Computed values

phenakite-type MoLi2O4 was studied in optB86b-vdW, where its formation energy equals -2.29 eV atom⁻¹. In the lab, it shows a formation enthalpy of -363.36 kcal/mol (298 K).
Within rev-vdW-DF2, Ga3Nb5 (I4/mcm, #140) is found to have a formation energy of -0.33 eV atom⁻¹. As measured, it has a formation enthalpy of -212 kJ/mol (powder, high-temperature direct synthesis calorimetry).
Ag2Y (I4/mmm, #139) was studied in r²SCAN, where its formation energy equals -0.32 eV atom⁻¹. As measured, Ag2Y (I4/mmm) has a formation enthalpy of -79.8 kJ/mol (high-temperature direct synthesis calorimetry).
W18O49 (P2/m, #10) was studied in BEEF-vdW, with its ensemble's spread, where its formation energy equals -2.12 eV atom⁻¹. When W18O49 (P2/m) is measured, the formation enthalpy is -13800 kJ/mol, or -2.13 eV/atom (monoclinic).
Within PBE+D3, C15 Rh2Gd is found to have a formation energy of -0.73 eV atom⁻¹. When it is measured, the formation enthalpy is -0.678 eV per atom (give or take 0.017, by direct synthesis calorimetry).
SiB6 (Pm-3m, #221) was studied in GGA-PBE, where its formation energy equals 0.46 eV atom⁻¹. As measured, SiB6 (phase not stated) has a formation enthalpy of -122 kJ/mol.
Within HSE06, corrected for spin-orbit coupling, chalcostibite CuSbS2 (Pnma, #62) is found to have a formation energy of -0.31 eV atom⁻¹. As measured, it has a formation enthalpy of -119 kJ/mol (298 K, EMF).
Within GGA-PBE, EuSe2 (I4/mcm) is found to have a formation energy of -1.36 eV atom⁻¹.
orthorhombic GeS (Pnma) was studied in BEEF-vdW, where its formation energy equals -0.30 eV atom⁻¹. Experiment gives GeS (Pnma) a formation enthalpy of -69 kJ/mol, or -0.358 eV/atom (298 K).
Within RPBE, L21 InZrPd2 is found to have a formation energy of -0.67 eV atom⁻¹.
Within optB88-vdW, TiRu2Si (Fm-3m, #225) is found to have a formation energy of -0.83 eV atom⁻¹.
Ni2TaAl (Fm-3m) was studied in DFT-LDA, where its formation energy equals -0.49 eV atom⁻¹.
Within DFT-LDA, tetragonal Mn2B is found to have a formation energy of -0.44 eV atom⁻¹. Experimentally, it has a formation enthalpy of -91.6 kJ/mol (tetragonal, 298 K).
Within DFT-LDA, delta-TaN (Fm-3m, #225) is found to have a formation energy of -1.26 eV atom⁻¹. In the lab, TaN (hexagonal) shows a formation enthalpy of -251 kJ/mol (298 K).
hexagonal GaPtMn was studied in MS2, where its formation energy equals -0.56 eV atom⁻¹.
Within B3LYP, baddeleyite (ZrO2) is found to have a formation energy of -3.77 eV atom⁻¹. Experimentally, ZrO2 (P21/c) has a formation enthalpy of -1097 kJ/mol (298 K, NIST-JANAF thermochemical tables).
B2S3-I was studied in r²SCAN+D4, where its formation energy equals -0.48 eV atom⁻¹. Experimentally, B2S3 (P21/c) has a formation enthalpy of -252.3 kJ/mol (monoclinic, 298 K).
vacancy-ordered double perovskite SnCs2Br6 (Fm-3m, #225) was studied in r²SCAN, where its formation energy equals -1.45 eV atom⁻¹.
Ba2YInTe5 (Cmc21) was studied in HSE, where its formation energy equals -1.53 eV atom⁻¹.
cotunnite-type SnCl2 was studied in BEEF-vdW, where its formation energy equals -1.18 eV atom⁻¹. In experiments on SnCl2 (Pnma), the formation enthalpy is -325.1 kJ/mol (298 K, tabulated standard enthalpy of formation).
KClO4 (Pnma, #62) was studied in PBE+D3, where its formation energy equals -0.73 eV atom⁻¹. When it is measured, the formation enthalpy is -433.46 kJ/mol (298 K).
NiTa2O6 (P42/mnm) was studied in GGA-PBEsol, where its formation energy equals -2.40 eV atom⁻¹.
Within HSEsol, C15 Rh2Y is found to have a formation energy of -0.86 eV atom⁻¹. When Rh2Y (Fd-3m) is measured, the formation enthalpy is -196 kJ/mol (by direct-synthesis calorimetry).
Within GGA-PBE, FeB-type ZrSi is found to have a formation energy of -0.95 eV atom⁻¹. In experiments on it, the formation enthalpy is -37 kcal/mol (FeB type, 298 K).
CsCl-type TmAu (Pm-3m) was studied in revPBE+D3, where its formation energy equals -0.87 eV atom⁻¹.
Within r²SCAN, cubic Rb2TeI6 is found to have a formation energy of -0.89 eV atom⁻¹.
Pb4B2O10S (P21/c, #14) was studied in HSE, where its formation energy equals -1.68 eV atom⁻¹.
Within vdW-DF3-opt2, spinel CuRh2S4 (Fd-3m) is found to have a formation energy of -0.52 eV atom⁻¹.
Within optB88-vdW, Fe2Ca2O5 (Pnma, #62) is found to have a formation energy of -2.36 eV atom⁻¹. Experimentally, it has a formation enthalpy of -511.3 kcal/mol, or -2.4636 eV/atom (298 K).
HoN (Fm-3m) was studied in revPBE, where its formation energy equals -1.57 eV atom⁻¹. Experiment gives it a formation enthalpy of -356 kJ/mol (rock salt).
Within B3LYP, Bi2I4O13 (P212121) is found to have a formation energy of -0.46 eV atom⁻¹.
sillenite TiBi12O20 was studied in rev-vdW-DF2, where its formation energy equals -1.50 eV atom⁻¹.